Sc3OsC4 (C2/m): calculated and measured properties

### Volume
| source | value | notes |
|---|---|---|
| r2SCAN meta-GGA | 11.55 Å³/atom | calculated |
| lab | 11.52 Å³/atom | 293 K, diffraction |